Computed values

With r2SCAN, we obtain for β-LiAl (Fd-3m) (+2% biaxial strain in the (111) plane, other dimensions held) (remark: without LO-TO splitting) a top optical phonon of 366 cm⁻¹. With PBE, we obtain for ordered Hf0.75Zr0.25C (Cmmm) (+3% uniaxial strain along [100]) a density of states within about 0.2 eV of the Fermi level of 0.144 states/eV per atom. With mBJ, we obtain for ordered ScIn0.5Al0.5O3 (R3) (remark: doubtful) a hole mass (harmonic mean over directions) of 2.215 m_e. With PBE, we obtain for w-BN a volume of 6.0 Å³ per atom. When BN (F-43m) is measured, the volume is 5.91 Å³/atom (diffraction).